hafnium molybdenum germanide (HfMo<sub>23</sub>Ge<sub>8</sub>) in I-4m2, No. 119 was studied in HSE12, where its density of states within about 0.4 eV of the Fermi energy equals 0.372 states/eV per atom. Within DFT-PBEsol, CdMo<sub>23</sub>Ir<sub>8</sub> intermetallic in I-4m2, No. 119 is found to have a density of states within about 0.4 eV of the Fermi energy of 0.985 states/eV per atom. Ta<sub>3</sub>NbIr<sub>5</sub> intermetallic in Imm2, No. 44 was studied in r2SCAN+SOC (remark: doubtful: the cells may differ in a second way, such as a distortion that only some of them made, so their differences needn't come from the stated change), where its density of states within about 0.4 eV of the Fermi energy equals 0.518 states/eV per atom. The point defect W<sub>Ti</sub> in L12 TiPt<sub>3</sub> (sublattice concentration 1/8) was studied in DFT-r2SCAN, where its cell parameter a equals 3.925 angstrom, its mean distance between the dopant and its 12 nearest neighbours equals 2.766 angstrom and its change in average atomic volume equals 0.277 %. Within DFT-r2SCAN, the (100) surface of Mg2Cd3S5 in Imm2 (8.1 Å film) is found to have an E<sub>surf</sub> of 0.54 J/m². Within optB88-vdW, Al7P2As5 in I-4m2 is found to have a calculated largest energy gap near the Fermi level of 1.516 eV and a calculated E<sub>gap</sub> (HOMO-LUMO) of 1.516 eV. Within DFT-r2SCAN, VRu<sub>3</sub> intermetallic in Cmcm, No. 63 is found to have a density of states within about 0.4 eV of the Fermi energy of 1.137 states/eV per atom. A free-standing 2D crystal of Ag<sub>2</sub>TeI<sub>6</sub> in P-31m, No. 162 (1L) was studied in GW (G0W0@r2SCAN), where its calculated band gap E<sub>g</sub> equals 3.43 eV. Within DFT-r2SCAN, BaPdCl4 in Pbcn is found to have a cell parameter a of 6.925 angstrom, a unit cell dimension b of 12.63 angstrom and a unit cell dimension c of 7.529 angstrom. When it is measured, a = 6.867, b = 12.588, c = 7.502 Å (diffraction, on the paper's own axes). Within MS-B86bl, a free-standing 2D crystal of ordered PtSe<sub>1.5</sub>Te<sub>0.5</sub> in P2<sub>1</sub>/m, No. 11 (1L) is found to have a CBM depth below vacuum of 4.57 eV. Within DFT-PBEsol, the point defect Ta<sub>Te</sub> in Na<sub>2</sub>SiTeO<sub>6</sub> in R3, No. 146 (sublattice concentration 1/4) (remark: doubtful: two programs disagree under PBEsol) is found to have an energy of substitution of -4.10 eV. Within DFT-HSE06, the neutral point defect Y<sub>In</sub> in YSc<sub>2</sub>Pd<sub>4</sub>In intermetallic in R-3m, No. 166 (32-atom host supercell) is found to have a density of states within about 0.4 eV of the Fermi energy of 0.493 states/eV per atom. The (100) facet of lanthanum palladium telluride (LaPd<sub>6</sub>Te<sub>2</sub>) in I4mm, No. 107 (8.2-Å-thick slab) was studied in BEEF-vdW, where its density of states within about 0.2 eV of the Fermi energy equals 0.573 states/eV per atom. The point defect Zr<sub>Ta</sub> (site 2 of 2) in potassium barium tantalum oxide (K<sub>2</sub>BaTa<sub>3</sub>O<sub>9</sub>) in P-3m1, No. 164 (sublattice concentration 1/6) was studied in rMS-RPBEl, where its density of states within about 0.4 eV of the Fermi energy equals 0.118 states/eV per atom. The point defect Pt<sub>Zn</sub> in zinc-blende ZnO (sublattice concentration 1/16) was studied in DFT-r2SCAN, where its largest on-site spin moment equals 1.123 μ_B. The point defect Zr<sub>Nb</sub> (site 1 of 2) in cobalt niobium sulfide (CoNb<sub>3</sub>S<sub>6</sub>) in P6<sub>3</sub>22, No. 182 (sublattice concentration 1/12) was studied in DFT-r2SCAN (remark: doubtful: a missing or small moment may come from starting with too little spin, or none), where its density of states within about 0.4 eV of the Fermi energy equals 0.409 states/eV per atom. Within MACE-MPA-0 (machine-learned potential), the neutral point defect v<sub>Sr</sub> in SrMgRh<sub>4</sub> intermetallic in F-43m, No. 216 (24-atom supercell, referenced to the pure elements) is found to have a formation energy E<sub>f</sub> of 2.75 eV. Within DFT-r2SCAN, As substituting for S (site 4 of 4) in Cd4HgS4Se in P1 (1 in 16) is found to have an energy of substitution of 1.99 eV. cesium rubidium copper fluoride (CsRbCu<sub>2</sub>F<sub>6</sub>) in I422, No. 97 was studied in WC (remark: doubtful: it includes the strain energy of another functional's geometry), where its mixing energy relative to CsCuF<sub>3</sub> and RbCuF<sub>3</sub> in the I4/mcm structure equals 7.226 meV per atom. Within DFT-PBEsol, cotunnite PbCl2 in Pnma is found to have a mean atomic volume of 26.1 A^3/atom. Experiment gives PbCl2 (Pnma) a volume of 25.91 Å³/atom (diffraction). The point defect Al<sub>Ge</sub> in scandium germanide (ScGe) in C2/c, No. 15 (sublattice concentration 1/14) was studied in DFT-r2SCAN, where its cell parameter a equals 4.029 angstrom, its unit cell dimension b equals 10.10 angstrom, its unit cell dimension c equals 3.770 angstrom, its mean distance between the dopant and its 9 nearest neighbours equals 2.814 angstrom and its change in average atomic volume equals 0.662 %. chromium palladium carbide (Cr<sub>2</sub>Pd<sub>2</sub>C) in R-3m, No. 166 was studied in DFT-r2SCAN, where its cell parameter a equals 2.796 angstrom, its unit cell dimension c equals 25.98 angstrom, its ρ equals 9.309 g/cm^3, its mean distance to the closest neighbouring atom equals 2.223 angstrom and its minimum nearest-neighbour distance equals 1.938 angstrom. The (11-20) facet of Nb<sub>2</sub>BAs in P6<sub>3</sub>/mmc, No. 194 (8.4-Å-thick slab) was studied in DFT-HSE06, where its calculated band gap E<sub>g</sub> equals 0.00 eV. Within DFT-r2SCAN, the (10-10) facet of scandium manganese aluminum silicide (Sc<sub>3</sub>MnAl<sub>3</sub>Si<sub>2</sub>) in P-62m, No. 189 (17.1-Å-thick slab) (remark: not the ground state) is found to have a magnetic moment of 0.27 μB per atom. Within DFT-PBEsol, tantalum selenide (Ta<sub>2</sub>Se<sub>3</sub>) in P2<sub>1</sub>/m, No. 11 is found to have a mean atomic volume of 19.4 A^3/atom. Within DFT (LDA), ScCuOS in R-3m, No. 166 is found to have a reciprocal of the direction-averaged inverse hole effective mass of 0.813 m_e. Within SOGGA, Cu substituting for Co (next to 4 Al and 4 Co) in Co3Al in Fm-3m (1 in 24) (remark: doubtful: it includes the strain energy of another functional's geometry) is found to have an energy of substitution of 0.42 eV. Within DFT-r2SCAN, Sc3AsS in P21/m is found to have an average distance between S and its 6 nearest neighbours of 2.565 angstrom. Within DFT-r2SCAN, HfS<sub>2</sub>Cl<sub>2</sub> in C2/m, No. 12 is found to have a reciprocal of the direction-averaged inverse hole effective mass of 2.063 m_e and a median optical transition energy of 7.152 eV. Within DFT-r2SCAN, the (10-10) surface of Cs3F2Cl in P-3m1 (3.8 Å film) is found to have a CBM depth below vacuum of 0.47 eV. The neutral point defect v<sub>Cs</sub> (10-fold site) in cesium cadmium bromide (Cs<sub>3</sub>CdBr<sub>5</sub>) in I4/mcm, No. 140 (36-atom host supercell) was studied in DFT-PBEsol, where its cell spin magnetic moment equals 1 μ_B and its largest on-site spin moment equals 0.194 μ_B. Within DFT-r2SCAN, Sn substituting for As in Ga4As3Bi in P-43m (1 in 12) is found to have a cell parameter a of 5.866 angstrom, a mean distance between the dopant and its 4 nearest neighbours of 2.606 angstrom and a change in average atomic volume of 1.347 %.